{"formula": "β-Nb2N", "sg": "P-31m", "xc": "DFT (LDA)", "remark": "doubtful: it includes the strain energy of another functional's geometry", "energy of formation [eV per atom]": -1.24, "experimental value": "formation enthalpy = -255.6 kJ/mol (298.15 K, combustion bomb calorimetry)"}
{"formula": "Cd5S4Se", "sg": "Imm2", "xc": "DFT (LDA)", "remark": "doubtful: it includes the strain energy of another functional's geometry", "energy of formation [eV per atom]": -0.63}
{"formula": "ilmenite-type MgSnO3", "sg": "R-3", "xc": "r2SCAN+rVV10", "energy of formation [eV per atom]": -2.38}
{"formula": "VSSe", "sg": "#164", "xc": "MACE-MPA-0 (machine-learned potential)", "remark": "doubtful: it includes the strain energy of another functional's geometry", "energy of formation [eV per atom]": -0.75}
{"formula": "weberite-type TaY3O7", "sg": "#20", "xc": "AM05", "remark": "doubtful: it includes the strain energy of another functional's geometry", "energy of formation [eV per atom]": -3.50}
{"formula": "HfNbV2O8", "sg": "C2/m", "case": "spins ferromagnetic", "xc": "DFT (PBE)", "energy of formation [eV per atom]": -2.70}
{"formula": "In2ZnGeO6", "sg": "#87", "xc": "MACE-MPA-0 (machine-learned potential)", "energy of formation [eV per atom]": -1.46}
{"formula": "Cd3Mg5S8", "sg": "#111", "xc": "TPSS", "remark": "doubtful: it includes the strain energy of another functional's geometry", "energy of formation [eV per atom]": -1.16}
{"formula": "LuSiGeTaO8", "sg": "I-4m2", "xc": "DFT (LDA)", "energy of formation [eV per atom]": -2.99}
{"formula": "Cr3Ta2CN4", "sg": "#156", "xc": "DFT (r2SCAN)", "remark": "doubtful: it includes the strain energy of another functional's geometry", "energy of formation [eV per atom]": -0.56}
{"formula": "Sn2S3Se", "case": "freestanding sheet", "xc": "DFT (r2SCAN)", "energy of formation [eV per atom]": -0.46}
{"formula": "ZnHg2BeTe4", "sg": "#25", "xc": "DFT (PBEsol)", "energy of formation [eV per atom]": -0.21}